NiTiSi4 in R-3m, uniaxial strain ε = +1.5% along [11-20] | PET-OMat-S (machine-learned potential) | atomic volume 14.9 Å^3/atom
AlNb in P2_1/m | GGA-PBEsol | atomic volume 16.4 Å^3/atom
MoZrSi6 in P4/mmm | r²SCAN+rVV10 | atomic volume 14.6 Å^3/atom
TaGa2 in P4/mmm | AM05 | atomic volume 20.1 Å^3/atom
AgKRb4Te2H2 in I4/mmm | GGA-PBEsol | atomic volume 30.4 Å^3/atom
Al8CuTiW2 in P312 | DFT-LDA | atomic volume 14.7 Å^3/atom
ScCeSi in I4/mmm, -1% (001) biaxial strain | HSE06 hybrid DFT (remark: doubtful) | atomic volume 24.5 Å^3/atom; vs experiment: unstrained ScCeSi (I4/mmm): volume = 24.26 Å³/atom (diffraction)
BeP in C2/m | GGA-PBEsol | atomic volume 14.6 Å^3/atom
AlInZr2 in P4/mmm | HSE06 hybrid DFT | atomic volume 20.5 Å^3/atom
wurtzite InSb | TM | atomic volume 34.4 Å^3/atom; vs experiment: InSb (F-43m): volume = 34.12 Å³/atom (diffraction)
HfZnCu2Se4 in I-42m | r2SCAN meta-GGA | atomic volume 22.9 Å^3/atom
BiRh2Nb2Sb in P-4m2 | HSE06 hybrid DFT | atomic volume 20.1 Å^3/atom
SnGeSTe in Cm | GGA-PBEsol | atomic volume 25.1 Å^3/atom
SnSi2 in C2/m | PET-OMat-S (machine-learned potential) | atomic volume 24.9 Å^3/atom
RuHf3N4 in Cmmm | GGA-PBEsol | atomic volume 11.2 Å^3/atom
Co4AgNb in F-43m | TM (remark: doubtful) | atomic volume 12.4 Å^3/atom
Ag3LuBr6 in R3 | PBEsol+D3 | atomic volume 26.4 Å^3/atom
Al2AuNi in R3m | GGA-PBEsol | atomic volume 14.7 Å^3/atom
Li2CsKS2 in P4mm | mBEEF | atomic volume 24.8 Å^3/atom
SnPb4S3TeSe in Imm2 | r2SCAN meta-GGA (remark: doubtful: the cells may differ in a second way, such as a distortion that only some of them made, so their differences needn't come from the stated change) | atomic volume 28.7 Å^3/atom
LiRbBr2 in Immm | vdW-DF2 | atomic volume 32.9 Å^3/atom; vs experiment: LiRbBr2 (Cmcm): volume = 31.56 Å³/atom (diffraction)
Zn2CdMgS4 in P-42m | PET-OMAD-S (machine-learned potential) | atomic volume 21.3 Å^3/atom
Al3NiCo2 in P4/mmm | vdW-DF3-opt2 | atomic volume 11.6 Å^3/atom
LuF3 in P-3m1 | rev-vdW-DF2 | atomic volume 13.9 Å^3/atom
RbCsBr2 in R-3m, pressurized to 3 GPa | PET-OMAD-S+D3(BJ) (machine-learned potential) | atomic volume 35.4 Å^3/atom
Sc4Se3SCl4 in Fmm2, +2% (001) biaxial strain | DFT-LDA | atomic volume 23.3 Å^3/atom
As4Te3SeCl4 in P1 | HSE06+D3(BJ) | atomic volume 25.2 Å^3/atom
Ta2Se3 in P2_1/m, -1% (010) biaxial strain | r²SCAN+SOC | atomic volume 20.1 Å^3/atom
CdSn4Te5 in I4 | vdW-DF3-opt1 | atomic volume 30.9 Å^3/atom
V3B4 in Immm | r2SCAN meta-GGA | atomic volume 8.4 Å^3/atom; vs experiment: volume = 8.52 Å³/atom (diffraction)
SnCdCu2Se3Te in Cm, -0.5% (010) biaxial strain | GGA-PBEsol | atomic volume 25.2 Å^3/atom
Pb7SnTe8 in Fm-3m | PET-OMat-S (machine-learned potential) | atomic volume 35.2 Å^3/atom